In the lab, InSb (F-43m) shows a volume of 33.85 Å³/atom (diffraction). When zinc-blende InSb (F-43m) is calculated with DFT-LDA, the volume per atom is 33.2 A^3/atom. In experiments on Li2O (Fm-3m) at ambient pressure, the volume is 8.18 Å³/atom (diffraction). We ran SCAN on α-lithium oxide (at 4 GPa) and found that its volume per atom is 7.8 A^3/atom. We ran DFT (PBEsol) on tetragonal Si3C (P-4m2, #115) and found that its volume per atom is 14.6 A^3/atom. When cubic YLu3Ni4Sb4 (P-43m, #215) is calculated with DFT (PBEsol), the volume per atom is 19.9 A^3/atom. In the lab, BaF2 (Fm-3m) at ambient pressure shows a volume of 19.86 Å³/atom (diffraction). When cubic barium fluoride (Fm-3m, #225) (at 10 GPa) is calculated with PET-OMAD-S (machine-learned potential), the volume per atom is 17.2 A^3/atom. As measured, NaCl (Fm-3m) has a volume of 22.42 Å³/atom (295 K, diffraction). When sodium chloride is calculated with DFT (PBEsol), the volume per atom is 22.0 A^3/atom. Experimentally, ZnS (F-43m) has a volume of 20.51 Å³/atom (diffraction). We ran MS2 on zinc blende ZnS and found that its volume per atom is 19.6 A^3/atom. As measured, SnCu (P63/mmc) has a volume of 19.33 Å³/atom (diffraction). When NiAs-type SnCu is calculated with PET-OMAD-S (machine-learned potential), the volume per atom is 18.2 A^3/atom.